r2SCAN run on TaZrSc2N4 (P2/m, no. 10), +1.5% uniaxial strain parallel to [001] finished: longest N–X distance (X = first-shell neighbor) = 2.296 Å, mean ε_trans = -0.351 %
PBEsol run on SnInAl2Cu2Sc2 (Cmmm, no. 65) finished: lowest zone-center optical phonon frequency (negative if imaginary) = 66.10 cm^-1
r2SCAN run on CoLaGe3 (I4mm, no. 107) finished: volume per atom = 18.5 Å³/atom [experimental value: volume = 18.67 Å³/atom (diffraction)]
HSE03 run on ZrHf4S9Se (P3m1, no. 156) finished: calculated band gap = 0.98 eV
r2SCAN run on Ru4Zr2TiGe2Si2 (Immm, no. 71) finished: E_form = -0.71 eV/atom
rev-vdW-DF2 run on hafnium(IV) selenide (R-3m, no. 166) finished: calculated minimum direct band gap = 1.359 eV [experimental value: HfSe2 (1T, P-3m1): smallest direct gap = 2.02 eV (reflectivity)]
r2SCAN run on GaCuBeSe3 (Cc, no. 9) finished: E_form = -0.67 eV/atom
PBEsol run on PbCdNa2O4 (P2/m, no. 10) finished: Debye temperature from elastic constants = 366.0 K